We ran PBE+D3(BJ) on InSbS4 in Cmmm (at 4 GPa) (remark: doubtful) and found that its density of states within about 0.2 eV of the Fermi level is 0.201 states/eV per atom.
When ordered CuGa₀.₅Al₀.₅Te₂ in I4̄, no. 82 is calculated with PET-MAD-S 1.6 (machine-learned potential), the elastic constant C44 is 33.01 GPa.
When FeCoB in Amm2 is calculated with PET-OMat-S (machine-learned potential) (remark: without LO-TO splitting), the top optical phonon is 532 cm⁻¹.
We ran MS2 on SnSiO4 in P2 (remark: doubtful: it includes the strain energy of another functional's geometry) and found that its energy of formation is -2.18 eV per atom.
We ran r2SCAN on Nd2MnO4 in I4/mmm and found that its calculated band gap is 0.00 eV.
When ordered In₀.₄Ga₀.₄Al₀.₂Sb in Imm2, no. 44 is calculated with SevenNet-l3i5 (machine-learned potential) (remark: without LO-TO splitting), the top optical phonon is 268 cm⁻¹.
We ran PBE+D3(BJ) on TiSTe in P6₃mc, no. 186 and found that its density is 5.146 g/cm³, its mean distance to the nearest neighbour is 2.536 Å, its lattice constant a is 3.488 Å, its lattice constant c is 12.71 Å and its mean distance from the Ti site to its 6 nearest neighbours is 2.604 Å.
When ordered Ta₀.₅Nb₀.₅P in P1, no. 1 is calculated with r2SCAN, the energy of formation is -1.06 eV per atom.
We ran PBEsol on PbCdSeTe in R3m, no. 160 ([0001] axis strained uniaxially by +0.8%) and found that its lowest optical phonon at the zone centre (negative if imaginary) is 58.41 cm⁻¹.
Experiment gives unstrained PbBr2 (Pnma) a density of 6.66 g/cm³ (298 K). When PbBr₂ in P4₂/mnm, no. 136 ((001) plane strained biaxially by +0.5%) is calculated with PBEsol, the lattice constant a is 7.085 Å, the lattice constant c is 4.486 Å, the density is 5.412 g/cm³, the mean distance to the nearest neighbour is 3.007 Å, the shortest distance from Br to its first shell of neighbours is 3.007 Å and the longest distance from Br to its first shell of neighbours is 3.007 Å.
When wurtzite GaSb in P6₃mc, no. 186 ([112̄0] axis strained uniaxially by +1.2%) is calculated with PBE+D3, the energy relative to the unstrained cell is 1.045 meV/atom and the uniaxial stress, positive in tension is 0.913 GPa.
In experiments on CoSi (P213), the bulk modulus is 207 GPa. When CoSi in P6₃/mmc, no. 194 is calculated with PBEsol, the bulk modulus is 199 GPa.
We ran LDA on FeCoMnNi in Pmmm, no. 47 ([100] axis strained uniaxially by -2%) and found that its density of states within about 0.2 eV of the Fermi level is 1.516 states/eV per atom, its mean Fermi velocity is 2.367 10⁵ m/s, its spin polarisation near the Fermi level is 36.51 % and its largest spin moment on one atom is 1.542 μB.
When Sr₃Ni₂O₅ in Immm, no. 71 is calculated with PET-OMat-S (machine-learned potential) (remark: without LO-TO splitting), the top optical phonon is 546 cm⁻¹.
We ran PBEsol on ordered PbS₀.₅Te₀.₅ in Pmm2, no. 25 ((100) plane strained biaxially by -3%) and found that its calculated smallest direct gap is 0.152 eV.
When Cr₆Cu₂CN in Fm3̄m, no. 225 ((111) plane strained biaxially by +3.6%) is calculated with PBE, the volume is 11.3 Å³ per atom.